Calculated properties

Task: estimate the GGA-PBE result for orthorhombic Co1 P1 W1 (Pnma).
Answer: density of states within about 0.4 eV of the Fermi level 0.638 states/eV per atom

Q: What does GGA-PBE give for trigonal Cd1 Hg1 S3 Zn1 (P3m1) (-1% equibiaxial strain in (0001)) (remark: without LO-TO splitting)?
A: The highest zone-center phonon frequency is 309 cm-1.

Q: What does PET-OMat-S (machine-learned potential) give for monoclinic Hf1 N1 Zr1 (Pm)?
A: The volume is 15.8 Å³/atom.

Q: What does PBE+D3(BJ) give for NbMo2VS8 (P-6m2)?
A: The formation energy is -1.03 eV/atom.

Q: What does PBE+D3(BJ) give for trigonal ordered InTe0.5Se0.25S0.25 (P3m1)?
A: The volume is 31.0 Å³/atom.

Task: estimate the LDA result for hexagonal H3 O9 P3 Sc2 (P63/m).
Answer: calculated smallest direct gap 4.599 eV

Experiment gives ZrN (Fm-3m) a bulk modulus of 216 GPa (single crystal, from measured single-crystal elastic constants).
Q: What does MACE-MPA-0 (machine-learned potential) give for rock-salt ZrN (Fm-3m)?
A: The bulk modulus is 250 GPa.

Q: What does GGA-PBEsol give for monoclinic ordered Si0.5Ge0.5 (Cc) (-3% equibiaxial strain in (010))?
A: The volume is 20.6 Å³/atom.

Task: estimate the MACE-MPA-0 (machine-learned potential) result for orthorhombic Bi1 Na1 Te2 (Fdd2).
Answer: elastic Debye temperature 142.4 K

Q: What does MACE-MPA-0 (machine-learned potential) give for orthorhombic B4 Ga1 P5 (Imm2) (at 0.5 GPa)?
A: The volume is 12.9 Å³/atom.

Q: What does GGA-PBE give for orthorhombic ordered Ba0.5Sr0.5ZrO3 (Imm2) (remark: without LO-TO splitting)?
A: The highest zone-center phonon frequency is 761 cm-1.

Q: What does GGA-PBEsol give for tetragonal As1 Ga1 La1 (I-4m2) (-3% biaxial strain in (100), no Poisson relaxation)?
A: The density of states within about 0.2 eV of the Fermi level is 0.292 states/eV per atom and the mean in-plane stress, positive in tension is -5.960 GPa.

Task: estimate the GGA-PBE result for VMo3P4 (Pmm2) (+3% uniaxial strain along [001]).
Answer: lattice constant a 3.197 Å, lattice constant b 6.323 Å, lattice constant c 5.743 Å, density 6.617 g/cm³, mean distance to the nearest neighbour 2.442 Å and shortest distance from P to its first shell of neighbours 2.424 Å

Q: What does GGA-PBE give for monoclinic ordered Ge0.75Si0.25O2 (C2) (+1.6% equibiaxial strain in (010))?
A: The calculated band gap is 3.60 eV.

Task: estimate the MACE-MPA-0 (machine-learned potential) result for rhombohedral Co1 Li2 Mn3 O8 (R-3m) (+3% strain along the [11-20] axis, no transverse cell relaxation).
Answer: energy relative to the unstrained cell 4.577 meV/atom and uniaxial stress, positive in tension 5.074 GPa

Task: estimate the GGA-PBEsol result for a free-standing 2D crystal of Br2 Lu1 N2 Nb1 (at the lattice parameters of ScNbN2Br2) (remark: doubtful).
Answer: electron affinity 5.78 eV

Measurements on La2PdO4 (I4/mmm) find a density of 7.177 g/cm³ (powder, X-ray) and a = 4.055, c = 12.62 Å (diffraction).
Task: estimate the GGA-PBEsol result for T′-La2PdO4 (I4/mmm).
Answer: density 7.412 g/cm³, mean distance to the nearest neighbour 2.101 Å, lattice constant a 3.930 Å, lattice constant c 13.00 Å and mean distance from the Pd site to its 4 nearest neighbours 1.965 Å

When BN (hexagonal (layered), P63/mmc) is measured, the smallest direct gap is 6.42 eV (film, 300 K, photocurrent excitation spectroscopy).
Q: What does GW (G0W0@PBE) give for wurtzite BN (uniaxial strain ∥ [11-20]: -2%)?
A: The calculated smallest direct gap is 10.24 eV.

Task: estimate the GFN1-xTB (tight binding) result for tetragonal Al2 As2 Ga1 P1 (I-4m2) (+1% equibiaxial strain in (001)).
Answer: energy relative to the unstrained cell 1.193 meV/atom and mean in-plane stress, positive in tension 0.849 GPa

Q: What does r²SCAN give for monoclinic Ag1 Au1 Pb3 (C2)?
A: The lattice constant a is 11.32 Å, the lattice constant b is 6.794 Å, the lattice constant c is 6.963 Å, the density is 11.72 g/cm³, the mean distance to the nearest neighbour is 2.929 Å and the β of the conventional cell is 101.2 °.

Task: estimate the r²SCAN result for tetragonal Hf1 O4 W1 (P4/mmm).
Answer: density of states within about 0.2 eV of the Fermi level 0.646 states/eV per atom

Q: What does optB88-vdW give for TaPt2Te6 (C2/m)?
A: The volume is 28.7 Å³/atom.

Q: What does PET-OMAD-S (machine-learned potential) give for trigonal ordered Sc0.5Al0.5N (P-3m1) (-0.75% equibiaxial strain in (0001))?
A: The energy relative to the unstrained cell is 1.869 meV/atom and the mean in-plane stress, positive in tension is -4.169 GPa.

Task: estimate the GGA-PBE result for CaCdHg6S8 (P-42m) (remark: doubtful: the gap is so narrow that the bands may be inverted).
Answer: hole mass (harmonic mean over directions) 0.128 m_e